Calculated properties

Compound & Space group & Case & expt. & Functional & Result \\
\hline
Pt$_2$In$_3$ & P3m1, no. 156 & neutral vacant Pt site, platinum-rich environment & - & r2SCAN & formation enthalpy 0.2 eV \\
In$_2$Te$_2$Se & Cc, no. 9 & - & - & r2SCAN+rVV10 & formation energy per atom -0.5 eV per atom \\
Zr$_3$N$_4$ & R-3m, no. 166 & - & - & DD-r2SCANH with spin-orbit coupling & smallest vertical gap relative to the band gap E$_g$, both from DD-r2SCANH 0.11 eV \\
LaInSb & P4/nmm, no. 129 & - & - & r2SCAN+rVV10 & rigidity modulus 22 GPa; E-modulus 58 GPa \\
KGaO$_2$ & I-42d, no. 122 & - & - & r2SCAN & rigidity modulus 31 GPa; E-modulus 80 GPa \\
Sc$_2$SbSe$_2$ & R-3m, no. 166 & - & - & r2SCAN+rVV10 & formation energy per atom -1.4 eV per atom \\
KMo$_5$SeS$_9$ & P-1, no. 2 & (001)-oriented surface, slab: large & - & RPBE & H adsorption energy (RPBE) 0.02 eV; RPBE ΔΔE_ads (H − OH) -1.17 eV \\
NaB3As & P-3m1 & - & - & r2SCAN+rVV10, with faces that a learned potential relaxed and DFT didn't & nanoparticle formation energy ΔE$_f$ at a size of 5 nm, using slab models relaxed only with a machine-learned interatomic potential -0.064 eV per atom \\
CrZr$_{15}$O$_6$N$_{18}$ & R3, no. 146 & (10-11)-oriented surface, spin polarisation off & - & r2SCAN & surface energy σ 1.5 J m-2 \\
Ta & Im-3m & (110) surface & Ta (bcc, Im-3m): mean surface energy 2.8 J/m² & r2SCAN & surface energy σ 2.6 J m-2 \\
ottemannite Sn$_2$S$_3$ & - & (001)-oriented surface & Sn2S3 (Pnma): ionisation energy 4.66 eV (single crystal, XPS valence band edge and secondary electron cutoff) & r2SCAN+rVV10 & ionization potential (IP) 5.5 eV \\
HfZr$_2$O$_6$ & P2$_1$/c, no. 14 & - & - & HSE06 & formation energy per atom -3.6 eV per atom \\